Calculated properties

| formula | symmetry | system | method | remark | result | measured |
|---|---|---|---|---|---|---|
| Sn2Te3 | R-3m | ε_biax = -1.5% in the (0001) plane | MS-B86bl | - | D(E) averaged from about 0.2 eV below to about 0.2 eV above EF 0.450 states/eV per atom | - |
| Ge3Cl8 | F-43c | at 2 GPa | r2SCAN+D3(BJ) | - | effective mass of electrons 1.13 m₀ | - |
| Ru2Rh4Ni5 | P-1 | - | MACE-MPA-0 (machine-learned potential) | - | ΔHf 0.07 eV/atom | - |
| Ca2CdO3 | Immm | - | TM | - | effective mass of electrons 0.32 m₀ | - |
| VMnNi2 | I4/mmm | - | r²SCAN | doubtful | density 7.950 g/cm^3; mean nearest-neighbour distance 2.523 Å; a 3.569 Å; lattice constant c 7.324 Å; average distance from the V site to its 12 nearest neighbors 2.545 Å | - |
| thoreaulite (Ta2SnO6) | - | - | GGA-PBEsol | - | hole eff. mass (directional harmonic avg.) 1.070 m₀ | - |
| K2CaMnV2O8 | P-3m1 | - | GGA-PBEsol | doubtful | hole eff. mass (directional harmonic avg.) 6.690 m₀ | - |
| W2MoSe4Te2 | P3m1 | ε_biax = +0.75% in the (0001) plane | rev-vdW-DF2 | - | calculated band gap Eg 0.77 eV | - |
| SrCaTi4O10 | P1 | - | GGA-PBEsol | - | V/N 12.9 Å³ per atom | - |
| NaAg3HfTe4 | P-43m | - | sX-LDA | - | calculated band gap Eg 2.19 eV | - |
| Ba2Zn7Sn | P-4m2 | - | r²SCAN | - | density 6.214 g/cm^3; mean nearest-neighbour distance 2.821 Å; a 4.572 Å; lattice constant c 10.88 Å; average distance from the Sn site to its 4 nearest neighbors 2.749 Å | - |
| C10H5F5Fe | P21/m | at 3 GPa | HSE06+D3 | doubtful: two programs disagree under rVV10 | lattice constant c 6.893 Å; relative volume change -14.48 % | C10H5F5Fe (P21/m): a = 6.632, b = 10.479, c = 7.011 Å (single crystal, 100 K, single-crystal X-ray diffraction, on the paper's own axes) |